Computed values

PbTiO3 [R-3c, No. 167] by r2SCAN meta-GGA → a-axis lattice constant 5.573 Å, unit cell dimension c 13.63 Å, mass per unit volume 8.232 g/cm^3, mean NN distance 2.115 Å; vs observed: PbTiO3 (P4mm): density 7.72 g/cm³ (ceramic)
Ga6AlSb6As [R3m, No. 160], at 2 GPa by r2SCAN meta-GGA → a-axis lattice constant 4.254 Å, unit cell dimension c 72.90 Å, mass per unit volume 5.454 g/cm^3, mean NN distance 2.586 Å
Zr4S2Se5Te [P3m1, No. 156], +0.75% biaxial strain in the (0001) plane by r²SCAN+D3(BJ) → a-axis lattice constant 3.804 Å, unit cell dimension c 24.62 Å, mass per unit volume 5.120 g/cm^3, mean NN distance 2.670 Å, minimum first-shell distance around Se 2.664 Å, maximum first-shell bond length around selenium 2.710 Å
SrCaIrPtSn4 [Amm2, No. 38], -1% biaxial strain in the (001) plane by r2SCAN meta-GGA → a-axis lattice constant 7.569 Å, lattice constant b 4.329 Å, unit cell dimension c 11.42 Å, mass per unit volume 8.783 g/cm^3, mean NN distance 2.836 Å, minimum first-shell distance around Sr 3.144 Å
orthorhombic Bi2Se3 [Pnma, No. 62] by r2SCAN meta-GGA → a-axis lattice constant 12.35 Å, lattice constant b 4.136 Å, unit cell dimension c 11.63 Å, mass per unit volume 7.321 g/cm^3, mean NN distance 2.769 Å, minimum first-shell distance around Se 2.714 Å; vs observed: a = 11.83, b = 4.09, c = 11.62 Å (diffraction, on the paper's own axes); Bi2Se3 (R-3m): density 7.51 g/cm³ (298 K)
C20H20AsF6O4S12 [P-1, No. 2], at 4 GPa by rVV10 → a-axis lattice constant 5.179 Å, lattice constant b 8.908 Å, unit cell dimension c 15.48 Å, mass per unit volume 2.320 g/cm^3, mean NN distance 1.348 Å, minimum first-shell distance around H 1.088 Å; vs observed: C20H20AsF6O4S12 (P-1): a = 5.752, b = 9.428, c = 15.874 Å (single crystal, 293 K, single-crystal X-ray diffraction, on the paper's own axes)
SrSi2 [P4_332, No. 212] by r2SCAN meta-GGA → a-axis lattice constant 6.540 Å, mass per unit volume 3.415 g/cm^3, mean NN distance 2.682 Å; vs observed: a = 6.54 Å (SrSi2 type), density 3.35 g/cm³ (cubic)
La6UO12 [R-3, No. 148] by DFT (PBEsol) → a-axis lattice constant 10.39 Å, unit cell dimension c 9.909 Å, mass per unit volume 6.796 g/cm^3, mean NN distance 2.251 Å; vs observed: a = 10.468, c = 9.982 Å (diffraction)
Fr3CuAg2Bi2 [C2/m, No. 12], C2/m order with 67% unlike pairs by DFT (PBEsol) → a-axis lattice constant 11.64 Å, lattice constant b 6.691 Å, unit cell dimension c 8.733 Å, mass per unit volume 7.569 g/cm^3, mean NN distance 3.137 Å
C6H6IP [P2_1/m, No. 11], at 1 GPa by HSE06+D3 → a-axis lattice constant 7.388 Å, lattice constant b 6.659 Å, unit cell dimension c 7.099 Å, mass per unit volume 2.247 g/cm^3, mean NN distance 1.246 Å, minimum first-shell distance around P 1.713 Å
alpha-NbO2 by r2SCAN meta-GGA → a-axis lattice constant 13.72 Å, unit cell dimension c 5.992 Å, mass per unit volume 5.881 g/cm^3, mean NN distance 1.954 Å; vs observed: a = 13.66, c = 5.964 Å (diffraction), density 5.9 g/cm³ (tetragonal, theoretical density)
L21 FeNi2Ga, spins parallel by DFT (PBEsol) → a-axis lattice constant 5.670 Å, mass per unit volume 8.854 g/cm^3, mean NN distance 2.455 Å; vs observed: FeNi2Ga (Heusler, cubic parent phase, Fm-3m): a = 5.74 Å (298 K)
TiO2-II [Pbcn] by r2SCAN meta-GGA → a-axis lattice constant 4.550 Å, lattice constant b 5.515 Å, unit cell dimension c 4.909 Å, mass per unit volume 4.306 g/cm^3, mean NN distance 1.880 Å, minimum nearest-neighbour distance for Ti 1.880 Å; vs observed: a = 4.531, b = 5.501, c = 4.906 Å (powder, on the paper's own axes), density 4350 kg/m³ (α-PbO2 type, orthorhombic, theoretical (X-ray) density)
CaAg2Sn2 [I4/mmm, No. 139] by DFT (PBEsol) → a-axis lattice constant 4.497 Å, unit cell dimension c 11.74 Å, mass per unit volume 6.896 g/cm^3, mean NN distance 2.882 Å
Sn2Te2Se [Cmc2_1, No. 36], -2.25% uniaxial strain along [100] by DFT (PBEsol) → a-axis lattice constant 4.052 Å, lattice constant b 23.94 Å, unit cell dimension c 5.959 Å, mass per unit volume 6.569 g/cm^3, mean NN distance 2.907 Å, minimum first-shell distance around Se 2.783 Å
M-Nb2O5, +1% uniaxial strain along [110] by HSE06 hybrid DFT → a-axis lattice constant 20.48 Å, unit cell dimension c 3.775 Å, mass per unit volume 4.458 g/cm^3, mean NN distance 1.848 Å, minimum first-shell distance around O 1.758 Å, maximum first-shell bond length around oxygen 2.010 Å; vs observed: unstrained Nb2O5 (M, I4/mmm): a = 20.44 Å (single crystal, single-crystal X-ray diffraction), density 4.4 g/cm³ (X-ray density)